{"formula": "MnFe2Co2", "sg": "Fmmm", "case": "(0 0 1)-oriented surface, 9.9-Å-thick slab", "xc": "GGA-PBEsol", "DOS within ~0.2 eV of EF [states/eV per atom]": 1.340, "electron spin polarization in an energy window around EF [%]": -13.27, "maximum local spin moment [Bohr magnetons]": 2.292}
{"formula": "TaW7", "sg": "P4/mmm", "case": "Pb substituting for Ta, 1 in 4", "xc": "r²SCAN", "lattice constant a [Å]": 4.511, "lattice parameter c [Å]": 6.388, "⟨dNN⟩ (dopant site, 8-fold coordination) [Å]": 2.834, "change in average atomic volume [%]": 0.834}
{"formula": "Fr2VOF5", "sg": "I4mm", "case": "(1 0 0)-oriented surface, 9.5-Å-thick slab", "xc": "r2SCAN+rVV10", "VBM depth below vacuum [eV]": 7.6}
{"formula": "V4WIr5", "sg": "P4/mmm", "case": "(110) surface, 3.9 Å film", "xc": "HISS", "remark": "doubtful: it includes the strain energy of another functional's geometry", "surface formation energy [J/m2]": 3.3}
{"formula": "HgZn2CdS4", "sg": "Pm", "xc": "Stillinger-Weber (force field)", "atomic volume [Å^3/atom]": 22}
{"formula": "rhombohedral LaCuO3", "case": "F incorporated on the O sublattice (FO), site fraction 1/24", "xc": "GGA-PBEsol", "remark": "doubtful", "substitution energy E_sub [eV]": -1.6}
{"formula": "Ti2Al3Pt3", "sg": "Pmmn", "xc": "r²SCAN", "atomic volume [Å^3/atom]": 15}
{"formula": "CaPtAl", "case": "slab cut parallel to the (10-10) plane, approximately 12 Å thick, indexed in the ordered unit cell, with Sr on the outermost Ca sites", "xc": "N12", "remark": "doubtful", "DOS within ~0.2 eV of EF [states/eV per atom]": 0.541}
{"formula": "SrNi2Zn3", "sg": "P6/mmm", "xc": "PBEsol+DMFT", "maximum dynamically screened moment of a d shell in the paramagnetic state [Bohr magnetons]": 0.045, "instantaneous d-shell moment (maximum over sites) [Bohr magnetons]": 0.881}
{"formula": "Ba2ZrRhO6", "sg": "Fm-3m", "case": "Hf incorporated on the Zr sublattice (HfZr), site fraction 1/4", "xc": "r²SCAN", "lattice constant a [Å]": 8.179, "⟨dNN⟩ (dopant site, 6-fold coordination) [Å]": 2.068, "change in average atomic volume [%]": -0.335}
{"formula": "K2HF", "sg": "R-3m", "case": "neutral H vacancy (VH), 52-atom simulation cell", "xc": "GGA-PBEsol", "net μ_spin per cell [Bohr magnetons]": 1, "maximum local spin moment [Bohr magnetons]": 0.018}
{"formula": "Sr2HgAsSb", "sg": "Cmc21", "case": "(1 0 0)-oriented surface, 9.2-Å-thick slab", "xc": "r²SCAN", "conduction band minimum below the vacuum level [eV]": 2.8}
{"formula": "TaIr4Al5", "sg": "P4/mmm", "case": "(1 1 0)-oriented surface, 8.3-Å-thick slab", "xc": "r²SCAN", "surface formation energy [J/m2]": 2.2}
{"formula": "WMo2Ge4Si2", "sg": "Fmm2", "xc": "HSE", "DOS within ~0.4 eV of EF [states/eV per atom]": 0.092}
{"formula": "δ-Al3Ni2", "case": "As incorporated on the Al sublattice (AsAl) (11-fold site), site fraction 1/18", "xc": "PET-OMat-S (machine-learned potential)", "substitution energy E_sub [eV]": 0.7}
{"formula": "SrCuNiP2", "sg": "I-4m2", "case": "Ag incorporated on the Ni sublattice (AgNi), site fraction 1/5", "xc": "r²SCAN", "lattice constant a [Å]": 4.092, "lattice parameter c [Å]": 9.719, "⟨dNN⟩ (dopant site, 4-fold coordination) [Å]": 2.559, "change in average atomic volume [%]": 2.837}
{"formula": "BaSr2Ag3O6", "sg": "C2/m", "xc": "LDA", "computed band gap [eV]": 0.0}
{"formula": "Ba4PtPd2", "sg": "I-42d", "xc": "HSE", "DOS within ~0.4 eV of EF [states/eV per atom]": 0.469}
{"formula": "CdHg2Zn2Te5", "sg": "R3m", "case": "(0 1 0)-oriented surface, 8.9-Å-thick slab", "xc": "LDA", "conduction band minimum below the vacuum level [eV]": 4.3}
{"formula": "Mg2ZnSi", "sg": "Amm2", "xc": "BLYP", "remark": "doubtful: it includes the strain energy of another functional's geometry", "E_f [eV/atom]": -0.1}
{"formula": "copper bismuth oxide (Bi2CuO4)", "sg": "I4/mmm", "case": "(1 0 0)-oriented surface, 7.8-Å-thick slab", "measured": "Bi2CuO4 (P4/ncc): work function = 5.79 eV (film, UPS secondary-electron cutoff)", "xc": "GGA-PBEsol", "E_vac − EF [eV]": 5.0}
{"formula": "LaY4As5", "sg": "C2/m", "case": "(1 1 0)-oriented surface, 7.8-Å-thick slab", "xc": "MACE-MPA-0 (machine-learned potential)", "surface formation energy [J/m2]": 1.4}
{"formula": "Mg3Y3CuZn2", "sg": "P-62m", "case": "(10-10) surface, 19.2 Å film", "xc": "r²SCAN", "mean nearest-neighbour distance [Å]": 2.854, "slab thickness between the outermost nuclei [Å]": 17.86, "shortest interatomic distance [Å]": 2.712}
{"formula": "D022 TaPd3", "sg": "I4/mmm", "case": "Pt incorporated on the Pd sublattice (PtPd) (site 2 of 2), site fraction 1/27", "xc": "r2SCAN+SOC", "remark": "doubtful: it includes the strain energy of another functional's geometry", "substitution energy E_sub [eV]": -0.5}
{"formula": "TiCu2Al", "sg": "P63/mmc", "case": "Fe substituting for Cu, 1 in 16", "xc": "r²SCAN", "substitution energy E_sub [eV]": 0.3}
{"formula": "Sn3SiO8", "sg": "P2/m", "xc": "r²SCAN", "density ρ [g cm⁻³]": 6.464, "mean nearest-neighbour distance [Å]": 1.936, "lattice constant a [Å]": 4.593, "b-axis length [Å]": 3.087, "lattice parameter c [Å]": 9.281, "conventional unit cell angle β [degrees]": 91.12}
{"formula": "L12 AgCu3", "sg": "Pm-3m", "case": "(111) surface, 8.6 Å film", "xc": "r²SCAN", "E_vac − EF [eV]": 4.7}
{"formula": "Al3InSe4", "sg": "Cm", "xc": "LDA", "atomic volume [Å^3/atom]": 25}
{"formula": "Ta4PtNi", "sg": "P4/mcc", "xc": "GGA-PBEsol", "E_f [eV/atom]": -0.3}
{"formula": "BaSr2Sc2O6", "sg": "I4/mmm", "xc": "r²SCAN", "average electron effective mass [m_e]": 1.06}
{"formula": "Au4In4Te7Se", "sg": "Cm", "xc": "r²SCAN", "atomic volume [Å^3/atom]": 34}
{"formula": "V3B3C", "sg": "Cmcm", "xc": "GGA-PBEsol", "atomic volume [Å^3/atom]": 8}